DFT results

Compound & Space group & Case & Functional & Remark & Result & expt. \\
\hline
ClCsI$_2$Pb & Pmmm & - & WC & - & cell volume per atom 41 Å³/atom & - \\
In₂GaAlN₄ & I4̄ & - & r2SCAN & - & conduction-band effective mass 0.15 m0 & - \\
Mn6AlGaC2 & Fm-3m & +1.6% uniaxial strain along [111] & CHGNet 0.3.0 (machine-learned potential) & - & cell volume per atom 11 Å³/atom & - \\
ordered Ga$_{0.5}$Sc$_{0.5}$N & Pmc2$_1$ & - & SevenNet-l3i5 (machine-learned potential) & - & formation energy from the elements -1.0 eV per atom & - \\
C$_3$Ge$_4$Si$_3$ & R3m & - & PBEsol & - & formation energy from the elements 0.9 eV per atom & - \\
GeS$_2$SeSnTe & - & two-dimensional crystal, uniaxially strained in-plane by +1%, normal to a shortest lattice vector & PBE & - & computed E$_g$ 0.0 eV & - \\
orthorhombic KNbO$_3$ & - & under uniaxial strain of -2% in the [100] direction & LDA & - & cell volume per atom 12 Å³/atom & unstrained KNbO3 (Amm2): volume = 12.94 Å³/atom (diffraction) \\
GaIn$_3$Se$_3$Te & P3m1 & under +0.75% shear between [11$\bar{2}$0] and [1$\bar{1}$00] & GLLB-SC & - & computed E$_g$ 0.5 eV & - \\
CdCrSTe & P3m1 & under uniaxial strain of +0.5% in the [1$\bar{1}$00] direction & PBE & - & near-Fermi-level density of states (DOS, window half-width ≈ 0.2 eV) 0.489 states/eV per atom; average Fermi velocity 3.643 10⁵ m/s; spin polarization ratio near the Fermi energy 11.93 %; maximum local spin moment 3.789 μ_B & - \\
Al$_2$Ga$_2$N$_3$P & Pm & - & LDA & - & cell volume per atom 13 Å³/atom & - \\
Ca$_7$La & P$\bar{6}$m2 & - & PBEsol & - & cell volume per atom 40 Å³/atom & - \\
In$_2$NP & P$\bar{4}$m2 & - & WC & - & formation energy from the elements 0.0 eV per atom & - \\
AlO$_4$Ta & Cmc2$_1$ & under uniaxial strain of -3% in the [001] direction & LDA & doubtful & direction-averaged hole mass m$_h$ (harmonic mean) 1.185 m0 & - \\
AuCu3-type MgPd$_3$ & - & - & TPSS & - & near-Fermi-level density of states (DOS, window half-width ≈ 0.2 eV) 0.978 states/eV per atom; average Fermi velocity 3.607 10⁵ m/s & - \\
C$_2$TaW & Pmm2 & - & RPBE & - & computed E$_g$ 0.0 eV & - \\
Cu$_2$ScZr & Pm & - & r2SCAN & - & near-Fermi-level density of states (DOS, window half-width ≈ 0.2 eV) 0.652 states/eV per atom; average Fermi velocity 2.396 10⁵ m/s & - \\
ordered ZnS$_{0.5}$Se$_{0.5}$ & P6$_3$mc & (0001) plane strained biaxially by +2% & Stillinger-Weber (force field) & without LO-TO splitting & highest Γ-point phonon frequency 435 cm⁻¹ & - \\
Cd$_2$MgS$_4$Zn & P3m1 & - & PBEsol & - & theoretical density 4.040 g cm⁻³; ⟨d$_{NN}$⟩ 2.426 Å; lattice parameter a 4.003 Å; lattice parameter c 13.11 Å; average nearest-neighbor distance at the 4-coordinate S site 2.456 Å & - \\
AgIn$_4$ & I4/mmm & - & SevenNet-l3i5 (machine-learned potential) & without LO-TO splitting & highest Γ-point phonon frequency 96 cm⁻¹ & - \\
O$_6$SnSr$_2$Ti & P4/mmm & P4/mmm before relaxation & r2SCAN+rVV10 & doubtful: it includes the strain energy of another functional's geometry & formation energy from the elements -3.1 eV per atom & - \\
CdI2-type HfSe$_2$ & - & - & SevenNet-0+D3(BJ) (machine-learned potential) & - & cell volume per atom 24 Å³/atom & - \\
CrO$_4$V & Pmn2$_1$ & lattice parameters set to CrNbO$_4$ values & AM05 & - & near-Fermi-level density of states (DOS, window half-width ≈ 0.4 eV) 0.478 states/eV per atom; maximum local spin moment 2.267 μ_B & unstrained CrO4V (Cmcm): ordered moment = 2.1 μB (for Cr, 4.2 K) \\
ordered Ge$_{0.25}$Si$_{0.75}$O$_2$ & Pmmm & P = 5 GPa & GLLB-SC & - & direction-averaged hole mass m$_h$ (harmonic mean) 1.471 m0 & - \\
ordered Sn$_{0.25}$Ge$_{0.375}$Si$_{0.375}$ & Cm & under uniaxial strain of -1.2% in the [100] direction & PBEsol & - & near-Fermi-level density of states (DOS, window half-width ≈ 0.4 eV) 0.069 states/eV per atom; strain energy per atom 1.287 meV/atom; tension-positive uniaxial stress -1.443 GPa & - \\
MgLa2SiO6 & P4/mmm & - & SevenNet-l3i5 (machine-learned potential) & - & cell volume per atom 11 Å³/atom & - \\
ScPb2NbO6 & Pmm2 & - & PBEsol & without LO-TO splitting & highest Γ-point phonon frequency 732 cm⁻¹ & - \\
wurtzite BeTe & P6$_3$mc & - & vdW-DF-cx & - & cell volume per atom 22 Å³/atom & - \\
GeMoSi$_3$W & Amm2 & under uniaxial strain of -1.5% in the [010] direction & CHGNet 0.3.0 (machine-learned potential) & - & cell volume per atom 14 Å³/atom & - \\
ordered Ga$_{0.75}$Al$_{0.25}$As & P3m1 & P = 3 GPa & LDA & - & computed E$_g$ 0.8 eV & Ga0.75Al0.25As (alloy, F-43m): band gap = 1.81 eV (film, 300 K, direct, reflectivity) \\
Cd$_6$MgSeTe$_6$ & Cm & - & r2SCAN & - & average nearest-neighbor distance at the 4-coordinate Mg site 2.786 Å & - \\
Al$_2$InN$_8$Sc$_3$Y$_2$ & Pmm2 & under +1.8% shear between [100] and [010] & PBE & - & conduction-band effective mass 0.33 m0 & - \\
HfSiO4 & F-43m & - & PW91 & - & formation energy from the elements -3.0 eV per atom & HfSiO4 (hafnon (zircon structure), I41/amd): formation enthalpy = -2050.6 kJ/mol, or -3.5422 eV/atom (298 K, drop solution calorimetry) \\